Calculated properties

## CoYI (space group P-3m1, trigonal)
r2SCAN+rVV10 results
mean atomic volume: 26.4 Å3/atom

## TaRuNa2O6 (space group P21/c, monoclinic)
HSE06 results
mean atomic volume: 11.2 Å3/atom

## LiMnNiSi (space group F-43m)
r²SCAN results
mean atomic volume: 11.8 Å3/atom

## LaNi2Rh3H6 (space group P3m1)
r²SCAN results
mean atomic volume: 9.5 Å3/atom

## K2TiO3 (space group Cmc21)
r2SCANh results
mean atomic volume: 18.9 Å3/atom

## Zr3O4S2 (space group I4/mmm, tetragonal)
GGA-PBE results
mean atomic volume: 13.0 Å3/atom

## Zn2NH2P (space group C2, monoclinic)
r²SCAN results
mean atomic volume: 14.2 Å3/atom

## CrCoSb2 (space group P-3m1)
r²SCAN results
mean atomic volume: 18.6 Å3/atom

## Ga3Fe8CoO16 (space group P1, triclinic)
r2SCAN+U results
mean atomic volume: 10.7 Å3/atom

## AlAuNb (space group P4122, tetragonal)
r²SCAN results
mean atomic volume: 16.5 Å3/atom

## InMn2LiO4 (space group Cmmm, orthorhombic)
r2SCAN+U results
mean atomic volume: 11.0 Å3/atom

## K2Fe7O11 (space group P1)
r2SCAN+U results
mean atomic volume: 14.5 Å3/atom

## Bi2YNaCs2 (space group P-4m2, tetragonal)
r2SCAN+rVV10 results
mean atomic volume: 41.7 Å3/atom

## Mn2LiBr6 (space group P1, triclinic)
r2SCAN+rVV10 results
mean atomic volume: 25.5 Å3/atom

## K4GeO4 (space group C2/c)
GGA-PBE results
mean atomic volume: 19.5 Å3/atom
lab value: K4GeO4 (P-1): volume 18.37 Å³/atom (diffraction)

## CsCl-type TlCa (space group Pm-3m, cubic)
r²SCAN results
mean atomic volume: 28.7 Å3/atom
lab value: volume 28.47 Å³/atom (diffraction)

## ferroelectric cesium dihydrogen phosphate
r²SCAN results
mean atomic volume: 14.7 Å3/atom
lab value: volume 14.64 Å³/atom (diffraction)

## L10 NiFe
GGA-PBE results
mean atomic volume: 11.3 Å3/atom
lab value: volume 11.49 Å³/atom (diffraction)

## Rb3LaO6 (space group P-62m, hexagonal)
HSE06 results
mean atomic volume: 23.1 Å3/atom

## cubic Laves phase Mg2Gd
r2SCAN+rVV10 results
mean atomic volume: 26.4 Å3/atom
lab value: volume 26.04 Å³/atom (diffraction)

## LiVMoO6 (space group P2)
r2SCAN+U results
mean atomic volume: 19.7 Å3/atom

## Tl3CrCl5 (space group P4/mbm)
r2SCAN+U+rVV10 results
mean atomic volume: 27.7 Å3/atom

## PdNi (space group P4/nmm, tetragonal)
r²SCAN results
mean atomic volume: 12.8 Å3/atom

## PbTiGeO5 (space group Fmmm)
r²SCAN results
mean atomic volume: 15.1 Å3/atom

## Ru6ReSc4As6 (space group Im-3m, cubic)
r²SCAN results
mean atomic volume: 15.7 Å3/atom

## CoFeSc (space group Cmcm, orthorhombic)
GGA-PBE results
mean atomic volume: 14.0 Å3/atom

## AlLiPo2 (space group I-42d, tetragonal)
HSEsol results
mean atomic volume: 32.1 Å3/atom

## ThPbF6 (space group I41/amd, tetragonal)
r2SCAN+rVV10 results
mean atomic volume: 16.8 Å3/atom

## LiI (lithium iodide) (space group Fm-3m, cubic)
GGA-PBE results
mean atomic volume: 27.3 Å3/atom
lab value: volume 27.00 Å³/atom (diffraction)

## BiYLi2I6 (space group P21/m, monoclinic)
r2SCAN+D4 results
mean atomic volume: 39.0 Å3/atom

## K2CuXeO6 (space group C2/m)
r²SCAN results
mean atomic volume: 19.0 Å3/atom

## Pb2GaCl7 (space group Pmn21)
r2SCAN+rVV10 results
mean atomic volume: 28.6 Å3/atom